Calculated properties

Bi2 In1 S12 Sc1 Y4 (C2/c) was studied in HSE, where its V/N equals 25.2 Å³/atom.

bismuth orthoniobate (Cmc2_1) was studied in r²SCAN, where its V/N equals 13.9 Å³/atom. As measured, BiNbO4 (P-1) has a volume of 13.55 Å³/atom (diffraction).

Within r²SCAN, Al3 B16 Hf11 (P-6m2) is found to have a V/N of 11.9 Å³/atom.

Bi1 Cu1 O2 (P2_1/m) was studied in r2SCAN+U, where its V/N equals 17.1 Å³/atom.

Within r²SCAN, Cu4 Hf1 Li1 (F-43m) is found to have a V/N of 13.6 Å³/atom.

ordered CdSe0.25S0.75 (Pmn2_1) was studied in r2SCAN+rVV10, where its V/N equals 25.8 Å³/atom.

Ge1 Hg1 Li2 Se4 (Pna2_1) was studied in r2SCAN+rVV10, where its V/N equals 24.6 Å³/atom.

Ni1 Pb3 Pt1 (Pnma) was studied in GGA-PBEsol, where its V/N equals 22.3 Å³/atom.

Within GGA-PBEsol, Cu5 Te5 Tl2 (Cmcm) is found to have a V/N of 23.7 Å³/atom.

Cs1 La1 Rh4 Si4 (P4/mmm) was studied in r²SCAN, where its V/N equals 21.1 Å³/atom.

Within r2SCANh, Bi3 In5 O12 (Ia-3d) is found to have a V/N of 14.4 Å³/atom.

Within r2SCAN+rVV10, Ge2 O6 Si1 (C2/m) is found to have a V/N of 9.1 Å³/atom.